compound; symmetry; case; theory; result; expt.
tetragonal PtPdSi₄ (platinum palladium silicide); P4/mmm, no. 123; at p = 15 GPa; DFT-r2SCAN; "a-axis length 4.106 Å; unit-cell edge length c 5.231 Å; ρ_calc 7.791 g/cm^3; avg. NN distance rNN 2.428 Å; d_min(Si–first shell) 2.425 Å; longest Si bond length in the first coordination shell 2.904 Å"; -
monoclinic Cs₂TiF₄Cl₂; C2/m, no. 12; at p = 2 GPa; DFT-PBEsol; "a-axis length 10.61 Å; unit-cell parameter b 6.754 Å; unit-cell edge length c 6.758 Å; ρ_calc 4.104 g/cm^3; avg. NN distance rNN 2.263 Å; d_min(Ti–first shell) 1.857 Å"; -
tetragonal CaIrCoSi₂ (calcium iridium cobalt silicide); I4̄m2, no. 119; -; DFT-r2SCAN; "a-axis length 3.978 Å; unit-cell edge length c 9.987 Å; ρ_calc 7.299 g/cm^3; avg. NN distance rNN 2.483 Å"; -
cubic intermetallic TiNiCuAl; F4̄3m, no. 216; at p = 8 GPa; DFT-r2SCAN; "a-axis length 5.823 Å; ρ_calc 6.632 g/cm^3; avg. NN distance rNN 2.521 Å"; -
rhombohedral SrZnO₂ (strontium zinc oxide); R3̄m, no. 166; at p = 12 GPa; DFT-HSE06; "a-axis length 3.548 Å; unit-cell edge length c 17.85 Å; ρ_calc 4.734 g/cm^3; avg. NN distance rNN 1.888 Å; d_min(Zn–first shell) 1.715 Å; longest Zn bond length in the first coordination shell 1.715 Å"; -
In3Se; R-3m; -; DFT-r2SCAN; "a-axis length 3.990 Å; unit-cell edge length c 23.25 Å; ρ_calc 6.580 g/cm^3; avg. NN distance rNN 2.968 Å"; -
B2 ScRh; Pm-3m; -; DFT-PBEsol; "a-axis length 3.187 Å; ρ_calc 7.583 g/cm^3; avg. NN distance rNN 2.760 Å; Rh–neighbour distance averaged over the 8 closest atoms 2.760 Å"; a = 3.206 Å (experimental lattice constant quoted from earlier work)
orthorhombic ordered Ga₀.₇₅Al₀.₂₅P₀.₇₅Sb₀.₂₅; Amm2, no. 38; -; DFT-r2SCAN; "a-axis length 3.975 Å; unit-cell parameter b 7.968 Å; unit-cell edge length c 11.27 Å; ρ_calc 4.193 g/cm^3; avg. NN distance rNN 2.398 Å"; -
orthorhombic LuO₃ (lutetium oxide); Cmcm, no. 63; biaxially strained by +1% in the (001) plane; DFT-r2SCAN; "a-axis length 3.896 Å; unit-cell parameter b 13.11 Å; unit-cell edge length c 3.565 Å; ρ_calc 8.134 g/cm^3; avg. NN distance rNN 1.756 Å; d_min(Lu–first shell) 2.185 Å"; -
cubic Ba₂ZrNbO₆ (barium zirconium niobium oxide); Fm3̄m, no. 225; at p = 4 GPa; DFT-r2SCAN; "a-axis length 8.242 Å; ρ_calc 6.581 g/cm^3; avg. NN distance rNN 2.208 Å; d_min(Zr–first shell) 2.099 Å; longest Zr bond length in the first coordination shell 2.099 Å; volume strain εV -2.173 %"; -
orthorhombic ordered KIn₀.₅Ga₀.₅H₂; Amm2, no. 38; -; DFT-r2SCAN; "a-axis length 4.753 Å; unit-cell parameter b 5.471 Å; unit-cell edge length c 12.21 Å; ρ_calc 2.790 g/cm^3; avg. NN distance rNN 1.992 Å"; -
rhombohedral MgYScHfO₆; R3, no. 146; biaxially strained by -3.6% in the (0001) plane; DFT-r2SCAN; "a-axis length 5.243 Å; unit-cell edge length c 14.65 Å; ρ_calc 6.179 g/cm^3; avg. NN distance rNN 2.029 Å; d_min(Hf–first shell) 2.009 Å; longest Hf bond length in the first coordination shell 2.150 Å"; -
monoclinic Sn₂PbGeSe₂Te₂; Pm, no. 6; biaxially strained by +0.8% in the (001) plane; r²SCAN+rVV10; "a-axis length 4.711 Å; unit-cell parameter b 4.281 Å; unit-cell edge length c 11.75 Å; ρ_calc 6.519 g/cm^3; avg. NN distance rNN 2.761 Å; d_min(Te–first shell) 2.717 Å"; -
rhombohedral NaNCO; R3̄, no. 148; at p = 4 GPa; DFT-r2SCAN; "a-axis length 14.71 Å; unit-cell edge length c 5.698 Å; ρ_calc 1.820 g/cm^3; avg. NN distance rNN 1.457 Å; average distance from the Na site to its 2 nearest neighbors 2.262 Å"; -
tetragonal Cs₂MgH₄ (cesium magnesium hydride); I4/mmm, no. 139; -; DFT-PBEsol; "a-axis length 4.231 Å; unit-cell edge length c 14.59 Å; ρ_calc 3.741 g/cm^3; avg. NN distance rNN 2.294 Å"; a = 4.326, c = 14.76 Å (X-ray and neutron powder diffraction at ambient conditions)
monoclinic TiSe₃ (titanium selenide); P2₁/m, no. 11; -; r²SCAN+D3(BJ); "a-axis length 5.312 Å; unit-cell parameter b 3.546 Å; unit-cell edge length c 9.247 Å; ρ_calc 5.480 g/cm^3; avg. NN distance rNN 2.452 Å; interaxial angle β in the conventional cell 97.69 deg"; -